Simulation summary

| formula | space group | system | measured | method | remark | result |
|---|---|---|---|---|---|---|
| HfN | P63/mmc, no. 194 | +1.6% uniaxial strain parallel to [0001] | unstrained HfN (Fm-3m): band gap = 0 eV (a metal, no gap) | DFT-PBE | - | calculated band gap 0.00 eV |
| O8TiZr3 | Pmm2, no. 25 | - | - | DFT-PBE | - | volume 11.3 Å³ per atom |
| HfTaV4 | R-3m | - | - | DFT-PBEsol | doubtful | density of states within about 0.4 eV of the Fermi level 1.466 states/eV per atom |
| GeSiO4 | P-6m2 | - | - | rigid-ion Morse (force field) | - | volume 18.9 Å³ per atom |
| cubic PbHfO3 | Pm-3m | - | - | DFT-r2SCAN | doubtful: it includes the strain energy of another functional's geometry | energy of formation -2.83 eV per atom |
| K2ZrWCl6 | P-3m1 | - | - | MACE-MPA-0 (machine-learned potential) | doubtful: it relaxed to a cell whose proportions differ from the given one's by over 8%; without LO-TO splitting | top optical phonon 266 cm⁻¹ |
| Si | C2/m, no. 12 | - | - | GFN1-xTB (tight binding) | - | lowest optical phonon at the zone centre (negative if imaginary) 88.55 cm⁻¹ |
| Co2Nb3Ni2Si5 | Pmm2, no. 25 | - | - | AM05 | doubtful: it includes the strain energy of another functional's geometry | energy of formation -0.44 eV per atom |